compound	space group	measured	theory	volume [A^3/atom]
GeF2 (germanium difluoride)	P41212	GeF2 (P212121): volume = 16.73 Å³/atom (diffraction)	r2SCAN+rVV10	15.6